DFT results

- BeSiN2 (beryllium silicon nitride) [P-6m2]: rSCAN D(E) averaged from about 0.2 eV below to about 0.2 eV above EF 0.074 states/eV per atom
- NaAlMnO4 [P6_222]: PBE+U V/N 15.6 Å3/atom
- CaNi4O8 [R-3m], -2.4% isotropic strain within the (0001) plane: DFT (LDA) total magnetic moment per atom 0.13 μ_B/atom
- TiO2 (titanium(IV) oxide) [Fd-3m], pressure: 4.5 GPa: MS2 (remark: doubtful) harmonic average of the effective mass of holes over crystal directions 1.359 m_0 [measured: TiO2 (anatase, I41/amd) at ambient pressure: hole mass 0.8 m_e]
- ZrMoS4 [P2/m], pressure: 8 GPa: DFT (LDA) D(E) averaged from about 0.2 eV below to about 0.2 eV above EF 0.531 states/eV per atom
- WTaCo6 [P-6m2], at 20 GPa: LAK D(E) averaged from about 0.2 eV below to about 0.2 eV above EF 0.805 states/eV per atom
- WTiSi2 [Imm2], uniaxially strained by +0.5% along [001]: PET-OMat-S (machine-learned potential) V/N 14.8 Å3/atom
- Sc2GaAlN4 [Cm]: DFT (LDA) harmonic average of the effective mass of holes over crystal directions 0.421 m_0
- NiW2 [Fm-3m]: MACE-MPA-0 (machine-learned potential) softest optical mode frequency at q = 0 (negative if unstable) 82.50 1/cm
- Fe2Ni [P-3m1], (0001) biaxial strain, ε∥ = +2%, ε⊥ = 0: DFT-PBE total magnetic moment per atom 1.98 μ_B/atom
- A15 trivanadium silicide, +2% isotropic strain within the (001) plane: DFT-PBE V/N 13.3 Å3/atom [measured: unstrained V3Si (Pm-3n): volume 13.30 Å³/atom (diffraction)]
- LuEu2Ge3 [Fddd]: PBE+U maximum local spin moment 6.750 μB
- PbHgSeTe [P63mc], +1.6% biaxial strain in the (0001) plane: PET-OMAD-S+D3(BJ) (machine-learned potential) V/N 32.9 Å3/atom
- CaTiO2Se [P3m1]: DFT-PBE softest optical mode frequency at q = 0 (negative if unstable) 143.6 1/cm
- Fe4CoPtNi4 [Pm]: MACE-MPA-0 (machine-learned potential) E_f -0.05 eV atom⁻¹
- Sr2HfSnO6 [P4/mmm]: DFT-PBEsol compression modulus 167 GPa